Calculated properties

At the HSEsol level, MnRh5Cu2 (I4/mmm) (+1.6% biaxial strain in the (100) plane, other dimensions held) shows a net spin moment of 0.40 Bohr magnetons per atom. According to MACE-MPA-0 (machine-learned potential), ZnNb4C2As (P-6m2) (+0.75% biaxial strain in the (0001) plane) has an energy relative to the unstrained structure of 1.255 meV atom⁻¹ and a mean biaxial stress (tension positive) of 1.801 GPa. According to hybrid DFT (HSE06), CrPt3Te8 (C2/m) has a maximum atom-resolved spin moment of 3.228 μ_B. According to hybrid DFT (HSE06), KAgO2 (C2/c) has a cell volume per atom of 20.1 Å³/atom. According to DFT (r2SCAN), CoU2S5 (C2/c) (+1.5% biaxial strain in the (001) plane) has an electronic DOS in a window of about ±0.4 eV centered on the Fermi energy of 0.541 states/eV per atom, a spin polarization P close to the Fermi level of 94.66 % and a maximum atom-resolved spin moment of 1.932 μ_B. According to DFT (PBEsol), PdAg3Co12 (P-6m2) (on the lattice of Co12Cu3Pd) has a net spin moment of 1.14 Bohr magnetons per atom. According to DFT (r2SCAN), CsAlSe3 (Cc) has an electron effective mass m* of 1.46 m_0. According to DD-RSH-CAM, CoLiC4O4 (P-43m) (at 2 GPa) has a calculated min. direct gap of 7.493 eV. At the hybrid DFT (HSE06) level, MgCaPH (R-3m) shows a lattice parameter a of 4.196 angstrom, a c of 29.18 angstrom, a volumetric mass density of 2.158 g/cc, a nearest-neighbor distance averaged over all atoms of 2.264 angstrom, a d_min(P–first shell) of 2.515 angstrom and a maximum first-shell bond length around phosphorus of 2.515 angstrom. At the HSE06+D3(BJ) level, Sn3TiTeSe7 (Cm) (remark: doubtful) shows a calculated band gap E_g of 0.29 eV. According to DFT (r2SCAN), MgAgSc2 (Cmcm) has a cell volume per atom of 21.4 Å³/atom. In experiments on CClN (Pmmn) at ambient pressure, the volume is 21.63 Å³/atom (diffraction). According to r²SCAN+D3(BJ), CClN (I4mm) (at 1.5 GPa) has a cell volume per atom of 20.0 Å³/atom. At the SevenNet-l3i5 (machine-learned potential) level, MnNi4Ge6 (I-42m) shows a modulus of rigidity (Hill average) of 28.50 GPa, a Young's modulus (Voigt–Reuss–Hill average) of 78.66 GPa, an elastic stiffness c11 of 149.5 GPa, an elastic stiffness c12 of 82.34 GPa, an elastic stiffness c13 of 87.87 GPa and an elastic stiffness c33 of 169.5 GPa. At the DFT (PBEsol) level, BaTeBr6 (C2/m) shows a calculated min. direct gap of 1.244 eV. According to DFT (r2SCAN), WTaB (P4/mbm) has an electronic DOS in a window of about ±0.4 eV centered on the Fermi energy of 0.385 states/eV per atom, a modulus of rigidity (Hill average) of 185.7 GPa, a Young's modulus (Voigt–Reuss–Hill average) of 460.2 GPa, an elastic stiffness c11 of 555.1 GPa, an elastic stiffness c12 of 126.1 GPa and an elastic stiffness c13 of 196.5 GPa. According to MACE-MPA-0 (machine-learned potential), Au7Ni2In2 (Immm) has a bulk modulus of 112 GPa.